DFT results

Calculations on LaY2Ag3 (P4/mmm) with DFT (PBEsol) yield a volume of 24 Å^3/atom. Calculations on hexagonal PdEuP(112̄0) surface (P6₃/mmc) (4.1 Å thick layer) with HSE06 hybrid DFT (remark: doubtful: it includes the strain energy of another functional's geometry) yield a surface formation energy of 1.1 J m-2. Calculations on Ti5WRu4 (P4/mmm) with r2SCAN meta-GGA yield a density of states within about 0.2 eV of the Fermi energy of 0.432 states/eV per atom. With r2SCAN meta-GGA, we obtain for the (100) surface of BaVN3 (Cmcm) (8.5 Å film) a density of states within about 0.2 eV of the Fermi energy of 0.332 states/eV per atom, a spin polarization near the Fermi level of 10.52 % and a largest atomic spin magnetic moment of 0.901 μ_B. Calculations on monoclinic ThNa₂K₂O₄(0 0 1) surface (C2/m) (14.2 Å thick layer) with r2SCAN meta-GGA yield a surface formation energy of 0.3 J m-2. Calculations on Bi substituting for Pt in Ca7CuPt2O12 (C2) (1 in 4) with PBEsol+DMFT yield a largest screened d-shell local moment in the paramagnetic phase of 0.873 μ_B and a largest equal-time local magnetic moment of any d shell of 0.951 μ_B. Calculations on the (001) surface of Ir2Rh (Immm) (12.1 Å film) with r2SCAN+SOC (remark: doubtful: it includes the strain energy of another functional's geometry) yield a surface formation energy of 3.3 J m-2. With r2SCAN+SOC, we obtain for As substituting for Si in Ir2Si (Pnma) (1 in 8) (remark: doubtful: it includes the strain energy of another functional's geometry) a substitution energy E_sub of 2.0 eV. With PBEsol+DMFT, we obtain for a neutral Pd-on-Ag antisite in monoclinic AgPdF₄ (P2₁/c) (24-atom supercell) a largest screened d-shell local moment in the paramagnetic phase of 1.840 μ_B and a largest equal-time local magnetic moment of any d shell of 1.883 μ_B. With r2SCAN meta-GGA, we obtain for LaSc2Al3 (P4/mmm) an E_f of -0.4 eV atom⁻¹. Calculations on a neutral vacant vanadium site in rhombohedral VTiTa₃C₅ (R3m) (pure-element reservoirs, 40-atom supercell) with HSE06 hybrid DFT (remark: doubtful: it includes the strain energy of another functional's geometry) yield an energy of formation of 4.8 eV. With r2SCAN meta-GGA, we obtain for a Se substitutional on S (site 2 of 2) in tetragonal Sc₄CS₃ (I4/mmm) (site fraction 1/12) a cell length a of 5.108 angstrom, a lattice parameter c of 10.31 angstrom, an average bond length at the dopant site (6 nearest neighbors) of 2.637 angstrom and a ΔV/V (per-atom volumes) of 1.119 %. Calculations on tetragonal Pt₄BaSi₄(1 0 0) surface (I4/m) (12.7 Å thick layer) with HSE06 hybrid DFT (remark: doubtful: it includes the strain energy of another functional's geometry) yield a surface formation energy of 1.3 J m-2. With DFT (PBEsol), we obtain for monoclinic H₂MgHgO₂F₂ (Pm) a static ε_r of 9. Calculations on tetragonal AlNi₈(0 0 1) surface (I4/mmm) (3.5 Å thick layer) with EAM (force field) yield a surface formation energy of 2.1 J m-2. As measured, BiK3O4 (P-1) has a = 6.432, b = 6.573, c = 7.624 Å (single crystal, single-crystal X-ray diffraction, on the paper's own axes). Calculations on triclinic BiK₃O₄ (P1̄) with DFT (PBEsol) yield a cell length a of 6.433 angstrom, a length of lattice vector b of 6.580 angstrom, a lattice parameter c of 7.687 angstrom, a density of 4.298 g/cm³, an average nearest-neighbor distance of 2.280 angstrom and a shortest nearest-neighbor distance of 2.020 angstrom.